First-principles data

compound; space group; system; measured; theory; result
zinc-blende magnesium monoxide; -; using the ZnO cell parameters; "unstrained MgO (Fm-3m): shear modulus 130.2 GPa (experimental value quoted from Sinogeikin and Bass); unstrained MgO (cubic, Fm-3m): Young's modulus 300 GPa (polycrystal, 293 K)"; PBEsol+D3; "G_Hill 37.12 GPa; aggregate Young's modulus Y (VRH) 101.6 GPa; elastic stiffness c11 144.7 GPa; elastic stiffness c12 120.2 GPa; elastic stiffness c44 74.62 GPa"
monoclinic ZrHfSe₄; P2₁/m; -; -; r2SCAN meta-GGA; "unit-cell edge length a 7.347 Å; cell length b 3.951 Å; lattice parameter c 9.984 Å; mass density 6.940 g/cm^3; average nearest-neighbour interatomic distance 2.696 Å; conventional-cell β 104.7 degrees"
fluorite-type nickel disilicide; -; +2.25% [001]/[110] shear strain; -; GFN1-xTB (tight binding); frequency of the lowest Γ-point optical mode (negative values denote imaginary frequencies) 171.5 cm⁻¹
trigonal Hf₂S₃Se; P3̄m1; -; -; MACE-MPA-0+D3(BJ) (machine-learned potential); formation energy per atom -1.62 eV atom⁻¹